Compound & Symmetry & System & Method & Remark & Result & lab value \\
\hline
Cu2PbO2 & C2/c & -0.75% biaxial strain in the (010) plane & hybrid DFT (HSE06) & - & calculated lowest direct band-gap energy E_dir 1.792 eV & unstrained Cu2PbO2 (C2/c): band gap = 1.7 eV (powder, optical measurement) \\
GeZrSi2O8 & Amm2 & at 1.5 GPa & DFT (PBEsol) & - & calculated lowest direct band-gap energy E_dir 3.562 eV & - \\
In4P2AsSb & Cm & - & GFN1-xTB (tight binding) & - & mean atomic volume 29 Å³ per atom & - \\
BeZnSeTe & Pmm2 & +2.4% biaxial strain in the (100) plane & PET-MAD-S 1.6+D3(BJ) (machine-learned potential) & - & mean atomic volume 24 Å³ per atom & - \\
SiC & P63/mmc & - & CHGNet 0.3.0 (machine-learned potential) & without LO-TO splitting & highest phonon wavenumber at q = 0 (without LO–TO splitting) 632 cm-1 & SiC (3C (zinc blende), F-43m): highest zone-centre phonon = 797.5 cm⁻¹ (292 K, FTIR reflectance) \\
In4GaAlN6 & Cm & -2% uniaxial strain along [001] & DFT (PBEsol) & - & ΔE vs. the undeformed cell 2.899 meV per atom; σ_uniaxial (tensile > 0) -3.253 GPa & - \\
GaAlO3 & R3 & +2% biaxial strain in the (0001) plane & PET-OMat-S (machine-learned potential) & - & mean atomic volume 10 Å³ per atom & - \\
Ba4TlCdSn2 & R-3m & - & DFT (PBE) & - & mean atomic volume 39 Å³ per atom & - \\